{"compound": "Mg4V2O9", "space_group": "P-1", "system": "no spin", "method": "r²SCAN", "volume per atom [Å^3/atom]": 10.5}
{"compound": "CsCrBr2Cl", "space_group": "P4/mbm", "method": "r2SCAN+U+rVV10", "volume per atom [Å^3/atom]": 29.1}
{"compound": "Li5CuS3", "space_group": "P4/nmm", "method": "r²SCAN", "volume per atom [Å^3/atom]": 15.0}
{"compound": "SrNb2O6 (strontium metaniobate)", "space_group": "Pbcn", "method": "r²SCAN", "volume per atom [Å^3/atom]": 13.5, "experiment": "SrNb2O6 (P21/c): volume 13.18 Å³/atom (diffraction)"}
{"compound": "SrCaN", "space_group": "R3m", "method": "r2SCAN+rVV10", "volume per atom [Å^3/atom]": 26.3}
{"compound": "HfIr2Sn2Sb", "space_group": "P3m1", "method": "r²SCAN", "volume per atom [Å^3/atom]": 21.2}
{"compound": "As2TeSe2", "space_group": "Cm", "method": "r²SCAN", "volume per atom [Å^3/atom]": 33.1}
{"compound": "Ca2MgWO6", "space_group": "I4/m", "method": "r²SCAN", "volume per atom [Å^3/atom]": 11.6, "experiment": "Ca2MgWO6 (P21/c): volume 11.60 Å³/atom (293 K, diffraction)"}